hybrid DFT (HSE06) predicts that Sn2Te3 in P1 ((001) in-plane biaxial strain of +1%) has a calculated band gap of 0.68 eV.
DFT (PBEsol) gives Ba2SO in Cc a formation energy of -2.24 eV/atom.
DFT (r2SCAN) gives In5Sn3 in P4/mmm (remark: doubtful: the k-mesh, or the interpolation on it, may be too coarse) a lattice constant a of 3.519 Å and a lattice constant c of 17.23 Å.
rev-vdW-DF2 gives HfSnVS6 in P312 a formation energy of -0.99 eV/atom.
rMS-RPBEl predicts that Cu10AlIn in P-62m ((0001) plane strained biaxially by +2%, remaining dimensions unchanged) has a calculated band gap of 0.00 eV.
DFT (r2SCAN) gives Ni2CuAl4 in I4/mmm a density of 5.143 g/cm³, a mean distance to the nearest neighbour of 2.528 Å, a lattice constant a of 2.755 Å, a lattice constant c of 24.58 Å and a mean distance from the Ni site to its 13 nearest neighbours of 2.587 Å.
DFT (PBEsol) predicts that β-Y2NCl3 in C2/m (-1.2% uniaxial strain along [010]) has an electron effective mass of 1.39 m_e.
GAM predicts that Hf4InGa in Cmmm has a density of states within about 0.2 eV of the Fermi level of 0.404 states/eV per atom.
r2SCAN+D3(BJ) predicts that C28H10F8Te4 in P21/c (remark: doubtful) has a hole mass (harmonic mean over directions) of 2.421 m_e.
TASK gives Cu2GeSe3 in Cmc2_1 a hole mass (harmonic mean over directions) of 0.630 m_e. Experimentally, Cu2GeSe3 (Imm2) has a hole mass of 0.4 m_e.
hybrid DFT (HSE06) gives Cu5Hg in Cmmm a calculated band gap of 0.00 eV.
Stillinger-Weber (force field) gives ZnHgSSe in P3m1 ((10-10) in-plane biaxial strain of -4.5%) a lowest optical phonon at the zone centre (negative if imaginary) of 66.25 cm⁻¹.
AM05 predicts that Mg4Zn3CdSe8 in C2 has a calculated smallest direct gap of 1.962 eV.
SCAN+rVV10 gives Pb3SeO6 in R-3 a formation energy of -1.05 eV/atom.
DFT (PBEsol) predicts that LiTi2C in R-3m has a magnetic moment of 0.15 μB/atom.
DFT (PBEsol) predicts that LaCu2BiO2Te2 in Cmm2 (Cmm2 ordering) (remark: doubtful: it relaxed to a cell whose proportions differ from the given one's by over 8%) has an electron effective mass of 0.32 m_e.
DFT (LDA) predicts that BaPbAsCl in Pmm2 (same cell size and shape as BaPbPCl) (remark: doubtful) has a mean Fermi velocity of 4.047 10⁵ m/s.
DFT (PBEsol) predicts that Nb3Ru3Ga2 in R3m has a density of states within about 0.2 eV of the Fermi level of 0.739 states/eV per atom.
hybrid DFT (HSE06) predicts that In3AlGa2P3Sb3 in P31c has an energy relative to the P31m order with 67% unlike pairs of 0.076 meV/atom.
hybrid DFT (HSE06) gives BaTi2AlO6 in Cm (+1% uniaxial deformation along [001]) a magnetic moment of 0.10 μB/atom.
r2SCAN+rVV10 gives C4H5NO4S in P-1 ((001) in-plane biaxial strain of +3%) a volume of 10.0 Å³/atom. When unstrained C4H5NO4S (P-1) is measured, the volume is 10.29 Å³/atom (150 K, diffraction).
BEEF-vdW predicts that Ta5Rh in Cmmm (+3% uniaxial deformation along [100]) (remark: doubtful: the average over energy may be far from the value at the Fermi level itself, and can even change the other way) has a density of states within about 0.2 eV of the Fermi level of 0.756 states/eV per atom.
PBE0 gives wurtzite InAs (+3% uniaxial deformation along [0001]) (remark: doubtful: the result may have an error that comes from the set-up or the analysis) a volume of 28.7 Å³/atom. Experimentally, unstrained InAs (F-43m) has a volume of 27.79 Å³/atom (diffraction).
DFT (r2SCAN) predicts that WTaMoNi5 in Cm has a formation energy of 0.02 eV/atom.